First-principles data

## RuBr3 [C2/m]
LDA results
largest on-site spin moment: 0.762 μ_B
lab value: RuBr3 (BiI3-type honeycomb, R-3): ordered moment 0.74 μB (for Ru, 3 K, neutron powder diffraction)

## TiMoAl [P63/mmc]
HSE06 results
volume per atom: 15.4 Å³/atom

## Ti4Cu [I4/mmm]
HSE06 results
volume per atom: 16.2 Å³/atom

## BeZnCd4Se6 [Cm]
r²SCAN results
average electron effective mass: 0.13 mₑ

## SrCaAuAg [F-43m]
PET-OMat-S (machine-learned potential) results
longitudinal sound velocity v_l (polycrystalline): 2.939 km/s
transverse acoustic velocity v_T in polycrystalline form: 1.411 km/s
Debye temperature from elastic wave velocities: 157.1 K

## GdRhH6 [R-3m]
SevenNet-0 (machine-learned potential) results
softest optical mode frequency at q = 0 (negative if unstable): -75.10 cm^-1

## MgAg6Al [P4/mmm]
r2SCAN+D3(BJ) results
calculated bandgap: 0.00 eV

## Ta3Mn3Ir3Al2Tl [Imm2], -2.25% biaxial strain in the (001) plane, other dimensions held
r²SCAN results
mean nearest-neighbor separation: 2.574 angstrom
shortest bond length from Al to its first coordination sphere: 2.576 angstrom
largest Al–ligand distance in the first coordination shell: 2.605 angstrom

## CaLaPdCu [F-43m]
r²SCAN results
mass per unit volume: 6.247 g/cm^3
mean nearest-neighbor separation: 3.111 angstrom
a-axis lattice constant: 7.185 angstrom
mean Pd-site bond distance (CN = 8): 3.111 angstrom

## AuLi3 [Pm-3m]
SCAN results
density of states within about 0.2 eV of the Fermi energy: 0.292 states/eV per atom

## ordered InP0.8Sb0.2 [I-4]
HSE06 results
calculated min. direct gap: 1.082 eV
directional harmonic mean hole mass ⟨1/m_h*⟩⁻¹: 0.162 mₑ

## InB4NSb4 [R3m]
r²SCAN results
enthalpy of formation: 0.21 eV atom⁻¹